Computed values

HfZr2TiO8 [No. 111], -0.75% biaxial strain in the (001) plane by PBEsol (remark: doubtful) -> average electron effective mass 2.55 m0
MgCdSn2P4 [I-4] by r²SCAN -> computed band gap Eg 1.36 eV
Bi2SSeTe [No. 160], R3m order with 100% unlike pairs by PBE+D3(BJ) -> volume 28.8 Å³ per atom
ordered Si0.5Ge0.5 [No. 160], +1.6% biaxial strain in the (0001) plane by PBE -> lowest ω_opt(Γ) (< 0 if imaginary) 91.81 cm^-1
rutile MoO2 by PBEsol -> D(E) averaged from about 0.2 eV below to about 0.2 eV above EF 0.535 states/eV per atom, spin polarization near the Fermi level 31.56 %, maximum local spin moment 1.651 μB
ordered Ga0.5Al0.5 [No. 166] by PBE -> formation energy from the elements 0.04 eV per atom
TlGaPAs [Pmm2], +1.5% biaxial strain in the (001) plane, other dimensions held by mBJ (remark: doubtful: the gap is so narrow that the bands may be crossed or inverted) -> computed lowest direct bandgap 0.099 eV
Na2Li2OS [No. 166] by PBEsol (remark: doubtful) -> harmonic average of the effective mass of holes over crystal directions 0.929 m0
4H-SiC [P63mc], +3.6% biaxial strain in the (0001) plane, other dimensions held by PBE0@PBE -> computed band gap Eg 3.57 eV; vs measured: unstrained SiC (4H, P63mc): band gap = 3.2 eV (scanning tunnelling spectroscopy)
InAlO3 [R32] by MACE-MPA-0+D3(BJ) (machine-learned potential) -> bulk elastic modulus 194 GPa
CuPt-ordered InP0.5As0.5 by PET-OMat-S+D3(BJ) (machine-learned potential) -> formation energy from the elements -0.17 eV per atom
W3MoS8 [Pmm2], +1.6% biaxial strain in the (010) plane, other dimensions held by PBE+D3(BJ) -> average nearest-neighbor distance ⟨dNN⟩ 2.415 Å, min. W–1NN distance 2.409 Å, longest W bond length in the first coordination shell 2.418 Å
Be2NiInAl2 [No. 6], at 12 GPa by PBE -> ρ_calc 5.089 g/cc
TaMoAs2Cl2 [Cm], +2.4% uniaxial strain along [001] by PBE+D3(BJ) -> longest Cl bond length in the first coordination shell 2.496 Å, average Poisson strain 0.365 %
NiPdSi2 [No. 11] by SevenNet-0 (machine-learned potential) -> lowest ω_opt(Γ) (< 0 if imaginary) 91.73 cm^-1
CoAg [No. 166], spins ferromagnetic by WC -> total magnetic moment per atom 0.87 Bohr magnetons per atom
Pt2Ge [No. 62], on the lattice of Co2Ge by PBE -> D(E) averaged from about 0.4 eV below to about 0.4 eV above EF 0.318 states/eV per atom
PdCoSi2 [P21/m] by PBE -> formation energy from the elements -0.54 eV per atom
NaLuS2 [No. 166], +3% uniaxial strain along [1-100] by PET-MAD-S 1.6+D3(BJ) (machine-learned potential) -> E_strain 6.262 meV/atom, uniaxial stress (+ tensile, − compressive) 3.177 GPa
α-Ti [No. 194] by r²SCAN -> a-axis length 2.936 Å, unit-cell parameter c 4.635 Å, ρ_calc 4.594 g/cc, average nearest-neighbor distance ⟨dNN⟩ 2.871 Å; vs measured: a = 2.95, c = 4.684 Å (hcp, 298 K, average of several determinations), density = 4.5 g/cm³ (298 K)
ordered Hf0.6Zr0.4C [No. 166], +5.4% shear strain between [0001] and [1-100] by revPBE -> D(E) averaged from about 0.2 eV below to about 0.2 eV above EF 0.137 states/eV per atom
HfMoO5 [Pm] by HSE06@PBE -> computed band gap Eg 2.21 eV
Sc2BGe2 [I4/mmm] by PBE -> c-axis resistivity–mean free path product 10.61 10⁻¹⁶ Ω m²
orthorhombic perovskite KNbO3, started as Amm2 by RPBE -> computed lowest direct bandgap 3.459 eV
SnZrS2 [No. 166], at 1 GPa by PBEsol -> volume 21.1 Å³ per atom
ordered Zr0.25Ti0.75Si [No. 26], Pmc21 order with 40% unlike pairs by PBE -> D(E) averaged from about 0.4 eV below to about 0.4 eV above EF 0.404 states/eV per atom
Au8S [No. 71], started as Imm2 by PBEsol -> D(E) averaged from about 0.2 eV below to about 0.2 eV above EF 0.333 states/eV per atom, relative energy E_rel (reference: Immm structure) 0.000 meV/atom
Ba2AlNbO6 [No. 225] by AM05 (remark: without LO-TO splitting) -> ω_max(Γ) 758 cm^-1
GeSi4C5 [Cm], +4.5% biaxial strain in the (100) plane, other dimensions held by PET-OMat-S (machine-learned potential) -> E_strain 50.79 meV/atom, ⟨σ∥⟩ (tension positive) 14.99 GPa
Pd6GeSi5 [No. 99] by SevenNet-l3i5 (machine-learned potential) -> isotropic shear modulus μ (Hill approximation) 13.45 GPa, Hill Young's modulus EH 39.02 GPa, ν_VRH 0.451, vL (polycrystal) 4.364 km s⁻¹, S-wave velocity of the polycrystalline material 1.308 km s⁻¹, Debye temperature ΘD from the average sound velocity 180.0 K
WPb2 [No. 180] by PBE -> computed band gap Eg 0.00 eV
PbHgTe2 [No. 123], on the lattice of CdHgTe2 by PBEsol -> second-order elastic constant C44 6.33 GPa, ν_VRH 0.382